According to DFT (r2SCAN), ordered Hg0.5Cd0.5Sb (space group P2_12_12_1) has a formation energy of -0.04 eV/atom. At the hybrid DFT (HSE06) level, GaTlO2 (space group P4_12_12) shows a theoretical band gap of 3.57 eV. At the hybrid DFT (HSE06) level, Ba3NiO5 (space group I4/mcm) shows a band gap by HSE06 of 0.27 eV. According to DFT (PBEsol), M-type LuTaO4 (space group C2/c) has a magnetic moment of 0.00 μB/atom. According to DFT (r2SCAN), rubidium hexafluorotantalate(V) (space group Fm-3m) (remark: without LO-TO splitting) has a highest zone-center phonon of 693 cm-1. According to DFT (r2SCAN), Ba2LaBiO6 (space group I4/m) has a density of 7.00 g/cm³ and an energy above competing phases of -80 meV/atom. According to DFT (r2SCAN), BaBeSi (space group P63/mmc) has a bulk modulus of 50 GPa. According to HSEsol, ScLiK2P2 (space group P-4m2) has a volume of 24.0 Å³/atom. At the PBEsol+DMFT at 600 K with a fixed double counting level, GaCo2La2Si (space group P4mm) (double counting: fixed, kelvin: 600) shows a magnetic ions' share of the states at the poorer edge of the gap by DMFT, taken as 0 if there is no gap or a wide band sets it of 0.0 %. At the r2SCAN, by a search for non-collinear orders level, Al8Mn4Lu (space group I4/mmm) shows a net moment with spins free to turn of 0.00 μB per formula unit. According to DFT (r2SCAN), barium zirconium trisilicate (space group P-6c2) has a formation energy of -3.29 eV/atom. At the r2SCAN+U level, MoFeMn2O6 (space group P1) shows a theoretical band gap of 0.85 eV. At the DFT (r2SCAN) level, GdAl3C3 (space group P63/mmc) shows a density of 5.13 g/cm³, an energy above competing phases of -83 meV/atom, a cohesive energy of 5.76 eV/atom and a states at Fermi level of 0.02 per eV per atom. According to HSEsol, AlNaK2As2 (space group Ibam) has a magnetic moment of 0.00 μB/atom. At the DFT (r2SCAN) level, NaSr4SnSi2 (space group I4/mcm) shows a formation energy of -0.54 eV/atom. At the r2SCAN+rVV10 level, Na3Rb2IO6 (space group C2/m) shows a bulk modulus of 59 GPa. At the DFT (r2SCAN) level, SnHgNa2S4 (space group Pmn2_1) shows a formation energy of -0.79 eV/atom. According to DFT (PBE), TbVB4 (space group Cmmm) has a density of 6.93 g/cm³, an energy above competing phases of -11 meV/atom and a states at Fermi level of 0.20 per eV per atom. At the DFT (r2SCAN) level, Rh6LaSi4 (space group P-6m2) shows a magnetic moment of 0.00 μB/atom. Experimentally, Fe2SiS4 (Pnma) has a volume of 18.54 Å³/atom (diffraction). According to DFT (r2SCAN), iron thiosilicate (space group Fd-3m) has a volume of 17.4 Å³/atom. According to r2SCAN+rVV10, Na3LaBi2 (space group P-3m1) has a volume of 29.3 Å³/atom. At the DFT (r2SCAN) level, ordered CsGa0.5Al0.5H2 (space group Pmma) shows a volume of 23.2 Å³/atom. According to DFT (r2SCAN), Eu2GaAl3 (space group R-3m) has a volume of 21.4 Å³/atom. According to DFT (PBE), Ti2NdBaO6 (space group P4/mmm) has a density of 6.26 g/cm³, an energy above competing phases of 6 meV/atom and a states at Fermi level of 0.29 per eV per atom. According to DFT (PBE), Ca3Ge4B12 (space group P2/m) has a density of 3.49 g/cm³, a cohesive energy of 5.35 eV/atom and a states at Fermi level of 0.15 per eV per atom. At the r2SCAN+U level, CaCu3Co4O12 (space group Im-3) shows a density of 6.14 g/cm³, an energy above competing phases of 46 meV/atom and a states at Fermi level of 0.39 per eV per atom. At the r2SCAN+rVV10 level, BaAg5 (space group P6/mmm) shows a density of 8.46 g/cm³, an energy above competing phases of -10 meV/atom, a cohesive energy of 3.16 eV/atom and a states at Fermi level of 0.57 per eV per atom. According to DFT (r2SCAN), NaAlBF7 (space group R3) has a volume of 17.2 Å³/atom. At the r2SCAN+rVV10 level, Ca2PbCl6 (space group Immm) shows a formation energy of -2.32 eV/atom. At the DFT (r2SCAN) level, Ag2CoF6 (space group Pc) shows a density of 5.01 g/cm³, an energy above competing phases of 32 meV/atom and a cohesive energy of 3.41 eV/atom. According to DFT (r2SCAN), ordered Rb0.2Na0.2Li0.6Br (space group P2_1) has a theoretical least direct gap of 4.98 eV. At the DFT (r2SCAN) level, Ag5H2F12 (space group C2/m) shows a formation energy of -1.38 eV/atom.